formula & symmetry & system & method & remark & result & experiment \\
\hline
(001) LaSbO4 surface & C2/c & 6.1 Å thin film & HSE06 & - & ionization energy 6.63 eV & - \\
CsRbBr2F2 & I4mm & - & PBEsol & - & volume 28.2 Å³/atom & - \\
AlIn2Ga3PAs5 & R3 & - & PBEsol & - & formation energy -0.27 eV/atom & - \\
CrIr2Rh & I-4m2 & (100) surface, 5.6 Å film & PBEsol & - & net magnetic moment 0.51 μB/atom & - \\
Hf3IrAu2Al3 & P-62m & - & PBEsol & without LO-TO splitting & highest zone-center phonon frequency 372 cm-1 & - \\
La2Rh & - & film, in (11-20) orientation,, ca. 8 Å thick & optB88-vdW & - & density of states within about 0.2 eV of the Fermi level 1.206 states/eV per atom & - \\
KAg3Te2 & C2/m & - & HSE06 & - & computed smallest direct gap 1.036 eV & - \\
ScPd2Ag & P4/mmm & neutral Va_Sc defect, 32-atom supercell & PBEsol & - & density of states within about 0.4 eV of the Fermi level 0.171 states/eV per atom & - \\
Au3In5Sn & Imm2 & - & r2SCAN & - & formation energy -0.27 eV/atom & - \\
(10-10) Nb2RhAl3 surface & P63/mmc & 13.5 Å thin film & PBEsol & - & work function 3.96 eV & - \\
(10-10) Y2Pt4InAl surface & P-3m1 & 11.5 Å thin film & WC & doubtful: it includes the strain energy of another functional's geometry & surface energy 1.94 J/m2 & - \\
SrLaSi4 & I-4m2 & - & PBEsol & - & bulk modulus 70 GPa & - \\
(0001) Ti3Nb2Al2 surface & R-3m & 6.7 Å thin film & HSE06 & doubtful: it includes the strain energy of another functional's geometry & surface energy 2.43 J/m2 & - \\
Cd2Zn3Te5 & Cm & Ga substituting for Cd (site 2 of 2), 1 in 6 & PET-OMat-S (machine-learned potential) & - & substitution energy 0.69 eV & - \\
(010) MgHf5N6 surface & C2/m & 9.5 Å thin film & BEEF-vdW & - & density of states within about 0.2 eV of the Fermi level 0.406 states/eV per atom & - \\
PtCu3Zn4 & Pmma & neutral Va_Zn defect (site 1 of 2), 32 atoms per supercell, pure elements as reference & r2SCAN+SOC & doubtful: it includes the strain energy of another functional's geometry & formation energy 1.32 eV & - \\
AgGaSeS & Pc & - & r2SCANh & - & computed band gap 1.93 eV & AgGaSeS (alloy, I-42d): band gap = 2.33 eV (nanostructure, UV-vis absorption edge extrapolation) \\
EuHBr & P4/nmm & - & r2SCAN & - & largest spin moment on one atom 6.574 μB & - \\
BaTaSbO6 & P312 & - & r2SCAN & - & transverse speed of sound in a polycrystal 2.546 km/s; elastic Debye temperature 337.9 K & - \\
TiAg2Cu3Al4 & Cm & - & PBEsol & - & bulk modulus 111 GPa & - \\
CrAsTe & Pca21 & - & HSE06 & - & largest spin moment on one atom 3.241 μB & - \\
M-YTaO4 & C2/c & Ga_Ta defect, 1 in every 4 substituted & DD-RSH-CAM & doubtful & computed widest gap near the Fermi level 3.983 eV & undoped YTaO4 (C2/c): band gap = 5.0 eV (transmittance) \\
Cd3Hg2SeTe4 & R3m & neutral Cd vacancy (next to 4 Te), 40-atom cell, from the pure elements & r2SCAN+rVV10 & doubtful: it includes the strain energy of another functional's geometry & formation energy 2.52 eV & - \\
Ti3InN2 & P63/mmc & neutral Va_In defect, 48-atom supercell & r2SCAN & - & density of states within about 0.4 eV of the Fermi level 0.549 states/eV per atom & - \\
WTi3O8 & P2/m & - & PBEsol & - & density of states within about 0.4 eV of the Fermi level 0.452 states/eV per atom & - \\
La3Cu2Sn2 & Immm & - & PBEsol & - & density of states within about 0.2 eV of the Fermi level 0.905 states/eV per atom; spin polarisation near the Fermi level 12.89 %; shear modulus (Hill average) 22.47 GPa; Young's modulus (Hill average) 60.02 GPa; largest spin moment on one atom 0.099 μB; Poisson's ratio (Hill average) 0.336 & - \\
RuZn4 & I4/m & Cd_Zn defect, 1 in every 20 substituted & HSE06 & - & density of states within about 0.4 eV of the Fermi level 0.226 states/eV per atom & - \\
TiCr3C2Si2 & P3m1 & Ge_C defect (next to 3 Cr and 3 Ti), 1 in every 8 substituted & PBEsol & - & density of states within about 0.4 eV of the Fermi level 0.809 states/eV per atom; net spin moment of the cell 0.000 μB; largest spin moment on one atom 0.000 μB & - \\
MoPt2 & Immm & - & LDA & - & formation energy -0.42 eV/atom & - \\
Ba3SrO8 & Fmmm & - & SevenNet-l3i5 (machine-learned potential) & doubtful: the cell and its end members may not have kept one structure & energy of mixing from SrO2 and BaO2 in the Immm structure 12.07 meV/atom & - \\
SrAg2BiF8 & P-1 & neutral Bi_Ag defect, 36-atom supercell & r2SCAN & - & density of states within about 0.4 eV of the Fermi level 0.481 states/eV per atom & - \\
Mg2AuAg & - & film, in (110) orientation,, roughly 9 Å in thickness, outermost Ag sites occupied by Pd & PBEsol & - & mean distance to the nearest neighbour 2.738 Å; height between the outermost atoms 7.054 Å; distance from a replaced site to the nearest atom of the rest of the film 2.629 Å & - \\